Computed values

| Formula | Space group | Theory | Remark | Result | experiment |
|---|---|---|---|---|---|
| Mg₂Ge₃O₈ | P6₃mc, hexagonal | HSE06 | - | computed least direct gap 4.90 eV; computed band gap with spin-orbit coupling 4.86 eV | - |
| CoCs₂SiO₄ | Cmc2₁, orthorhombic | HSE06 | - | computed least direct gap 4.29 eV; density 4.57 g/cm³; energy above competing phases -29 meV/atom | - |
| BaAg2S2 | P-3m1 | HSE06 | - | computed least direct gap 1.96 eV; computed band gap with spin-orbit coupling 1.94 eV | - |
| NiUO4 | Imma | r2SCAN+U | - | computed least direct gap 1.81 eV | - |
| yttrium pyrogermanate | P4₁2₁2, tetragonal | HSE06 | - | computed least direct gap 5.83 eV; computed band gap with spin-orbit coupling 5.82 eV | - |
| chromium dioxide | Pnma, orthorhombic | r2SCANh | - | computed least direct gap 0.62 eV; density 4.50 g/cm³; energy above competing phases 69 meV/atom | CrO2 (tetragonal, P42/mnm): density 4.89 g/cm³ (298 K) |
| Y₂CaS₄ | Pnma, orthorhombic | HSE06 | - | computed least direct gap 2.46 eV; computed band gap with spin-orbit coupling 2.46 eV; density 3.47 g/cm³; energy above competing phases 4 meV/atom | density 3.48 g/cm³ (Yb3S4 type, low-temperature modification, X-ray) |
| AgGeSiP3 | Cm | HSE06 | - | computed least direct gap 0.40 eV | - |
| Li3Mg5PbSb3 | R3m | r2SCAN+rVV10 | - | computed least direct gap 1.29 eV; computed band gap with spin-orbit coupling 0.13 eV | - |
| yttrium oxytungstate | P2₁2₁2₁, orthorhombic | HSE06 | - | computed least direct gap 5.02 eV | - |
| Ti₂SrBa₂O₇ | I4/mmm, tetragonal | r2SCAN | - | computed least direct gap 2.51 eV | - |
| BaLaCuTe3 | Pnma | HSE06 | - | computed least direct gap 1.42 eV; computed band gap with spin-orbit coupling 1.17 eV | - |
| CuCdAlTe3 | C2221 | HSE06 | - | computed least direct gap 1.92 eV; computed band gap with spin-orbit coupling 1.67 eV | - |
| Ca₃CoC₃N₃ | P6₃/m, hexagonal | HSE06 | - | computed least direct gap 2.01 eV | - |
| HgCsTe | Immm, orthorhombic | HSE06 | - | computed least direct gap 1.00 eV; computed band gap with spin-orbit coupling 0.95 eV | - |
| HgAg₂SiTe₃Se | Cm, monoclinic | HSE06 | - | computed least direct gap 0.93 eV; computed band gap with spin-orbit coupling 0.80 eV | - |
| Mg₂Sr₃O₅ | Immm, orthorhombic | HSE06 | - | computed least direct gap 2.87 eV | - |
| SrCd3O4 | Cmmm | HSE06 | - | computed least direct gap 1.43 eV; computed band gap with spin-orbit coupling 1.43 eV; density 7.29 g/cm³; energy above competing phases 20 meV/atom | - |
| Ga4SiC4 | P63mc | HSE06 | - | computed least direct gap 2.76 eV; computed band gap with spin-orbit coupling 1.66 eV | - |
| weberite-type calcium pyroantimonate | - | HSE06 | - | computed least direct gap 4.05 eV; computed band gap with spin-orbit coupling 3.76 eV | band gap 4.5 eV (orthorhombic, powder, UV-vis diffuse reflectance) |
| B1 yttrium mononitride | - | HSE06 | - | computed least direct gap 1.54 eV; density 5.87 g/cm³; energy above competing phases -306 meV/atom | smallest direct gap 1.45 eV (powder, optical absorption edge), density 5.9 g/cm³ |
| titania(B) | C2/m, monoclinic | HSE06 | - | computed least direct gap 4.60 eV | TiO2 (anatase, I41/amd): smallest direct gap 3.5 eV |
| CuMg2V2O8 | P21/c | r2SCAN+U+rVV10 | - | computed least direct gap 2.26 eV | - |
| CdCu₂GeTe₂Se₂ | C2, monoclinic | HSE06+D3 | - | computed least direct gap 0.95 eV; computed band gap with spin-orbit coupling 0.82 eV; density 6.09 g/cm³; energy above competing phases 9 meV/atom | - |
| SnB2S4 | Cccm | HSE06 | - | computed least direct gap 2.49 eV | - |
| Zn₃K₂Se₄ | Ibam, orthorhombic | HSE06 | - | computed least direct gap 3.08 eV | Zn3K2Se4 (P2/c): band gap 3.0 eV (powder, diffuse reflectance) |
| CuGeAsTe | I2₁2₁2₁, orthorhombic | HSE06 | - | computed least direct gap 0.47 eV; density 5.75 g/cm³; energy above competing phases 39 meV/atom | - |
| BiYO₃ | R3c, rhombohedral | HSE06 | - | computed least direct gap 4.70 eV; computed band gap with spin-orbit coupling 4.15 eV; density 7.03 g/cm³; energy above competing phases 64 meV/atom | BiYO3 (defective fluorite-type cubic, Fm-3m): smallest direct gap 3.6 eV (film, spectroscopic ellipsometry and optical transmission) |
| TaMnCa₂O₆ | P2₁/m, monoclinic | HSE06 | - | computed least direct gap 2.61 eV; density 5.82 g/cm³; energy above competing phases 17 meV/atom | CaMn0.5Ta0.5O3 (alloy, orthorhombic perovskite, Pnma): density 5.811 g/cm³ (X-ray density) |
| SnEr₂I₂ | R-3m, rhombohedral | HSE06 | 4f levels left out | computed least direct gap 0.88 eV | - |
| TiGeTe₆ | C2/m, monoclinic | HSE06 | - | computed least direct gap 0.76 eV; computed band gap with spin-orbit coupling 0.48 eV | - |
| SrCaCoP₂O₈ | P-1, triclinic | r2SCAN+U | - | computed least direct gap 3.62 eV; computed band gap with spin-orbit coupling 3.62 eV | - |